Compound, Space group, Case, measured, Functional, Remark, Result
trigonal lead germanate (Pb5Ge3O11), P3, "substitutional bismuth on the lead site (site 7 of 9), sublattice concentration 1/15", -, DFT-LDA, doubtful, net spin moment of the cell 0.099 μB; largest spin moment on one atom 0.013 μB
RuPtNi3Al5, P4mm, "(110) surface, 4.2 Å film", -, HSE06 hybrid DFT, doubtful: it includes the strain energy of another functional's geometry, surface energy 1.86 J/m²
monoclinic ordered In0.2Ga0.4Al0.4P0.6Sb0.4, C2, -, -, DFT (PBEsol), -, mean electron effective mass 0.11 electron masses
cubic VTc, Pm-3m, "substitutional cadmium on the technetium site, sublattice concentration 1/16", -, DFT-LDA, doubtful: it includes the strain energy of another functional's geometry, substitution energy 2.17 eV
Cd4HgSe5, I-4m2, -, -, HSEsol, -, calculated band gap 0.95 eV
cubic RhGaSb, F-43m, "substitutional silicon on the antimony site, sublattice concentration 1/8", -, r2SCAN meta-GGA, -, density of states within about 0.4 eV of the Fermi level 0.398 states/eV per atom
tetragonal ordered Mg0.5Zn0.5La, P4/mmm, "(110) slab, 5.3 Å thick film", -, HISS, -, density of states within about 0.2 eV of the Fermi level 0.606 states/eV per atom
rhombohedral CaBi2TiO6, R3, "substitutional cadmium on the bismuth site (3-fold site), sublattice concentration 1/6", -, TASK, -, net spin moment of the cell 1 μB; largest spin moment on one atom 0.218 μB
orthorhombic FeCo2Al8, Immm, "(001) slab, 15.9 Å thick film", -, DFT-LDA, not the ground state, net magnetic moment 0.03 μB per atom
monoclinic La3Pt2Ge4, C2/m, -, -, HSE12s, -, density of states within about 0.2 eV of the Fermi level 0.384 states/eV per atom
InGa2P3, C2/m, -, -, r2SCAN meta-GGA, -, volume 22.0 Å³ per atom
tetragonal MgTi2Pt2, P4/mbm, -, -, HISS, -, density of states within about 0.4 eV of the Fermi level 0.397 states/eV per atom
ZrNb3C2N2, P4/mmm, "(110) surface, 4.5 Å film", -, r2SCAN meta-GGA, -, work function 2.98 eV
HfSnTe4, P3m1, "Al substituting for Sn, 1 in 4", -, v2-sregTM, -, density of states within about 0.4 eV of the Fermi level 0.347 states/eV per atom
La6PtSe3S2, P-1, "neutral La vacancy (next to 2 Pt, 1 S and 3 Se), 36-atom cell, from the pure elements", -, r2SCAN meta-GGA, -, formation energy 3.18 eV
LaSc2BiO6, Pmm2, "neutral Sc vacancy, 30-atom cell, from the pure elements", -, DFT (PBEsol), -, formation energy 11.82 eV
orthorhombic Y5PtTe4, Fmmm, -, -, SG4, -, density of states within about 0.4 eV of the Fermi level 0.592 states/eV per atom
orthorhombic TaW3S8, Imm2, "neutral vacancy on the tungsten sublattice (site 1 of 2), 24-atom supercell, referenced to the pure elements", -, optB88-vdW, doubtful: it includes the strain energy of another functional's geometry, formation energy 5.74 eV
monoclinic HCrO2, Cc, "neutral vacancy on the hydrogen sublattice, simulation box of 32 atoms", "HCrO2 (phase not stated): optical gap = 3.0 eV (n-type inner layer of passive film on Cr, pH 8.5 buffer, photocurrent spectroscopy)", HSE06 hybrid DFT, -, calculated widest gap near the Fermi level 2.644 eV; calculated gap between filled and empty levels 1.261 eV; net spin moment of the cell 1 μB; largest spin moment on one atom 2.860 μB
GeAsSe, -, "substitutional silicon on the arsenic site in a sheet, sublattice concentration 1/12", -, DFT (PBEsol), doubtful, net spin moment of the cell 0.465 μB; largest spin moment on one atom 0.034 μB
Co3CuN, Pm-3m, "C substituting for N, 1 in 8", -, HSE12s, -, net spin moment of the cell 47.07 μB; largest spin moment on one atom 2.088 μB
NaCl-type tin(II) selenide, -, -, volume = 27.27 Å³/atom (diffraction), DFT-LDA, -, volume 25.6 Å³ per atom
orthorhombic Ga2AlPAs2, Imm2, "(010) slab, 5.9 Å thick film", -, MS2, -, electron affinity 5.04 eV
monoclinic FeCo8, C2/m, -, -, DFT (PBEsol), -, volume 10.5 Å³ per atom